Computed values

In experiments on Mn4(C2O4)(PO4)2·2H2O (P21/c), the volume is 11.57 Å³/atom (296 K, diffraction). When Mn4(C2O4)(PO4)2·2H2O [P21/c] is calculated with r²SCAN+U+rVV10, the volume is 11.4 Å³ per atom. We ran r²SCAN+rVV10 shifted to the HSE06 gap on C16H14N6O [P-1] and found that its photon energy at which the direct absorption coefficient reaches 1 μm⁻¹ is 4.87 eV, its theoretical onset energy in excess of the band gap Eg is 0.06 eV, its photon energy at which the direct absorption coefficient reaches 10 μm⁻¹ is 5.00 eV, its direct absorption coefficient at 589 nm is 0.00 per μm and its photovoltaic efficiency limit of a 0.5 μm film from direct optical transitions is 0.0 %. We ran r2SCAN on Pt4Cu3Al2 [P-3m1] and found that its plasma energy ħω_p is 5.73 eV, its square root of the mean-square Fermi velocity is 9.17 ×10⁵ m/s, its ρ0 × λ is 14.1 ×10⁻¹⁶ Ω m², its lowest Drude plasma frequency is 3.98 eV, its max. plasma freq. is 6.43 eV and its ρλ product along the best axis is 11.4 ×10⁻¹⁶ Ω m². When K2S4Sn [C2/m] is calculated with r²SCAN+rVV10, the EFG Vzz (Sn) is -16.6 ×10²¹ V/m² and the Sn-site field-gradient asymmetry parameter is 0.35. We ran r2SCAN on NdCrO4Cl [C2/m] and found that its heat of formation is -2.53 eV atom⁻¹. When Cs2CaPuCl6 [Fm-3m] is calculated with r²SCAN+U, the absolute local spin moment on Pu including SOC is 5.30 μB and the net spin moment with SOC is 5.86 μB per formula unit. We ran r2SCAN on Pt6BBi2 [C2/m] and found that its bismuth 6p occupation number per atom is 2.8 and its EF-referenced center of mass of the occupied Bi 6p partial DOS is -4.90 eV. When P2TaTi [P-3m1] is calculated with r2SCAN, the elastic tensor component C11 is 237 GPa, the elastic tensor component C12 is 74.8 GPa, the elastic tensor component C13 is 164 GPa, the elastic tensor component C33 is 290 GPa, the elastic tensor component C44 is 179 GPa and the elastic tensor component C14 is 5.3 GPa. We ran r2SCAN on CoFeLaSi2 [I-4m2] and found that its EFG Vzz (La) is -8.79 ×10²¹ V/m², its La-site field-gradient asymmetry parameter is 0.00, its La NQCC (absolute value) is 43.8 MHz, its highest nuclear quadrupole resonance frequency of lanthanum is 9.38 MHz, its EFG Vzz (Fe) is -0.58 ×10²¹ V/m² and its Fe-site field-gradient asymmetry parameter is 0.00. When C13H9FN2O4 [P21] is calculated with r²SCAN+rVV10, the EFG Vzz (F) is 28.2 ×10²¹ V/m² and the F-site field-gradient asymmetry parameter is 0.05. We ran r²SCAN+rVV10 on C3H11N6O3PS2 [P-1] and found that its elastic tensor component C11 is 31.3 GPa, its elastic tensor component C12 is 9.6 GPa, its elastic tensor component C13 is 17.4 GPa, its elastic tensor component C22 is 39.2 GPa, its elastic tensor component C23 is 13.1 GPa and its elastic tensor component C33 is 31.9 GPa. We ran r2SCAN on Cu2MgZn6 [Immm] and found that its copper 3d occupation number per atom is 9.8, its EF-referenced center of mass of the occupied Cu 3d partial DOS is -3.15 eV, its zinc 3d occupation number per atom is 10 and its EF-referenced center of mass of the occupied Zn 3d partial DOS is -7.74 eV. When BeLaN3Ti [P21/m] is calculated with r2SCAN, the heat of formation is -1.52 eV atom⁻¹. We ran r2SCAN on In4IrPd3 [P4/mmm] and found that its elastic tensor component C11 is 196 GPa, its elastic tensor component C12 is 115 GPa, its elastic tensor component C13 is 138 GPa, its elastic tensor component C33 is 161 GPa, its elastic tensor component C44 is 66.0 GPa and its elastic tensor component C66 is 58.3 GPa. We ran r2SCAN on AlGa4La2Pd3 [P-4m2] and found that its mean Bader basin volume V_Bader of La is 22.1 Å³, its mean Bader basin volume V_Bader of Pd is 22.4 Å³, its mean Bader basin volume V_Bader of Ga is 18.4 Å³ and its mean Bader basin volume V_Bader of Al is 12.7 Å³. Measurements on AlF3 (R-3c) find a bulk modulus of 53.06 GPa (powder, 295 K, diamond-anvil X-ray diffraction). When α-AlF3 [R-3c] is calculated with r2SCAN, the incompressibility is 47 GPa.